We ran PBEsol on ThCr2Si2-type NpFe₂Ge₂ (remark: doubtful) and found that its volume is 15.3 Å³ per atom.
We ran rVV10 on C4H8N2S2 in C2/c (at 4 GPa) and found that its mean electron effective mass is 1.19 electron masses.
When LaNi in Cmcm (+1% biaxial strain in the (001) plane) is calculated with r2SCAN, the lattice constant a is 3.861 Å, the lattice constant b is 11.11 Å, the lattice constant c is 4.267 Å, the density is 7.168 g/cm³, the mean distance to the nearest neighbour is 2.813 Å and the shortest distance from La to its first shell of neighbours is 2.954 Å. As measured, LaNi (Cmcm) has a = 3.907, b = 10.81, c = 4.396 Å (on the paper's own axes).
When NaLa₂TlS₄ in P2/m, No. 10 is calculated with mBJ, the calculated band gap is 2.19 eV.